Simulation summary

Compound  Symmetry  System  lab value  Method  Remark  Result
Li3In2  R-3m  -  volume = 19.18 Å³/atom (diffraction)  GGA-PBE  -  cell volume per atom 19.2 Å³ per atom
TaPtTe4  P2/m  -  -  LDA  -  DOS near E_F (about ±0.2 eV) 0.614 states/eV per atom
CaAl2  P6/mmm  P-3m1 starting geometry  -  GGA-PBEsol  -  DOS near E_F (about ±0.2 eV) 0.433 states/eV per atom
RuCo3NiSi10  Cm  +2% uniaxial strain parallel to [010]  -  LDA  -  DOS near E_F (about ±0.4 eV) 0.368 states/eV per atom
Nb2WMo2  I4/mmm  -1.5% uniaxial strain parallel to [100]  -  LAK  -  theoretical band gap 0.00 eV
ordered Cd1.5Zn1.5CSe  Cmm2  -  -  PET-MAD-S 1.6 (machine-learned potential)  without LO-TO splitting  ω_max(Γ) 673 cm-1
HfGe2TiO8  Pmm2  +3% uniaxial strain along [010], other dimensions held  -  PBE+D3(BJ)  -  E(ε) − E(0) 6.109 meV/atom; uniaxial stress (+ tensile, − compressive) 6.151 GPa
Fe2PtPdNi4  Pmmm  -  -  r²SCAN  -  DOS near E_F (about ±0.2 eV) 0.599 states/eV per atom; spin polarization ratio near the Fermi energy -57.16 %; largest local magnetic moment (spin contribution) 3.282 Bohr magnetons
Fe2CoNi  P4/mmm  -0.75% (001) biaxial strain  -  MEAM (force field)  -  cell volume per atom 11.5 Å³ per atom
W2MoSi6  C222  -1% (010) biaxial strain  -  GGA-PBEsol  -  a 4.530 Å; b-axis lattice constant 7.976 Å; lattice constant c 6.528 Å; density 8.901 g/cm3; ⟨d_NN⟩ 2.533 Å; distance from tungsten to the closest atom in its first coordination shell 2.549 Å
MnFeCo2  P4mm  -1% uniaxial strain parallel to [100]  -  GGA-PBEsol  doubtful  DOS near E_F (about ±0.2 eV) 1.500 states/eV per atom; average Fermi velocity 2.626 10⁵ m/s; spin polarization ratio near the Fermi energy -16.72 %; largest local magnetic moment (spin contribution) 1.460 Bohr magnetons; E(ε) − E(0) 0.817 meV/atom; uniaxial stress (+ tensile, − compressive) -3.594 GPa
MgCd3Zn3Se7  R3m  -  -  LDA  -  average electron effective mass 0.09 m_0